First-principles data

With hybrid DFT (HSE06), we obtain for Cd1 Cu4 S8 Sn2 Zn1 in P-42m a calculated band gap of 1.24 eV.
With hybrid DFT (HSE06), we obtain for Cs3 O6 Ta1 in Fmm2 a calculated band gap of 5.01 eV.
With DFT (r2SCAN), we obtain for Ga3S4 in P-3m1 a calculated band gap of 0.00 eV.
With hybrid DFT (HSE06), we obtain for Nd2LuGa5O12 in I41/acd (remark: 4f levels left out) a calculated band gap of 5.03 eV.
Calculations on La2 O4 Te1 Th1 in P4/mmm with DD-r2SCANH with spin-orbit coupling yield a calculated band gap of 3.12 eV.
Calculations on F4 Lu1 Rb1 in Cmcm with hybrid DFT (HSE06) yield a calculated band gap of 8.24 eV.
Calculations on Ge1 O6 Si2 in P32 with G0W0 with spin-orbit coupling yield a calculated band gap of 8.40 eV.
Calculations on rutile cupric fluoride in P42/mnm with hybrid DFT (HSE06) yield a calculated band gap of 4.25 eV.
With PBE0, we obtain for Br4 Cl6 Cs4 Mg3 in Cmce a calculated band gap of 6.29 eV.
Calculations on Ge4Te3Se in P2/c with r2SCAN+rVV10 yield a calculated band gap of 0.32 eV.
Calculations on F3 Nb2 O3 in Cm with r2SCAN+rVV10 yield a calculated band gap of 0.53 eV.
Calculations on Al1 Ba4 Ga5 O12 Te1 in I-4 with hybrid DFT (HSE06) yield a calculated band gap of 3.07 eV.
With hybrid DFT (HSE06), we obtain for Bi3 Lu1 O6 in P31c a calculated band gap of 2.51 eV.
With DFT (r2SCAN), we obtain for strontium metaborate (SrB2O4) in Pccn a calculated band gap of 6.19 eV.
Calculations on KHgSb in P63/mmc with r2SCAN+rVV10 yield a calculated band gap of 0.00 eV. In the lab, it shows a band gap of 0.2 eV (roughly, an indirect gap, at 10 K, by angle-resolved photoemission, on a single crystal).
Calculations on Mg18O17(O2) in P-3m1 with hybrid DFT (HSE06) yield a calculated band gap of 5.46 eV.